compound  system  method  atomic volume [Å³ per atom]  observed
rock-salt BaTe  -1% biaxial strain in the (110) plane  PBEsol  41  unstrained BaTe (Fm-3m): volume = 42.62 Å³/atom (diffraction)